NaCl-type MoN | AM05 | volume per atom: 9.8 Å³/atom [measured: MoN (P63mc): volume = 10.01 Å³/atom (diffraction)]
rhombohedral TiTaC2 [No. 160] | LDA | volume per atom: 10.5 Å³/atom
tetradymite-type Bi2Te2Se, uniaxial [1-100] strain of -1.5% | rVV10 | volume per atom: 33.9 Å³/atom
orthorhombic W2V3 [No. 69] | MACE-MPA-0 (machine-learned potential) | volume per atom: 14.7 Å³/atom
monoclinic SrAu2AgZn2 [No. 12] | HISS | volume per atom: 21.1 Å³/atom
half-Heusler VCoSb, at a pressure of 2.5 GPa | PBEsol | volume per atom: 15.6 Å³/atom
rhombohedral ordered Sc0.5Ga0.5N [No. 160] | MACE-MPA-0 (machine-learned potential) | volume per atom: 13.2 Å³/atom
rhombohedral ZnSiN2 [No. 160] | r2SCAN+D3(BJ) | volume per atom: 10.4 Å³/atom
Cd3ZnSTe3 [R3m] | r2SCAN+D4 | volume per atom: 30.6 Å³/atom
A15 V3Au, +0.8% equibiaxial strain in (110) | PET-MAD-S 1.6 (machine-learned potential) | volume per atom: 14.3 Å³/atom [measured: unstrained V3Au (Pm-3m): volume = 15.57 Å³/atom (diffraction)]
orthorhombic Cd2AlNO2 [No. 36] | PBE0 | volume per atom: 13.9 Å³/atom
monoclinic ordered Sn0.2Si0.4Ge0.4 [No. 8], at a pressure of 0.5 GPa | r²SCAN | volume per atom: 23.6 Å³/atom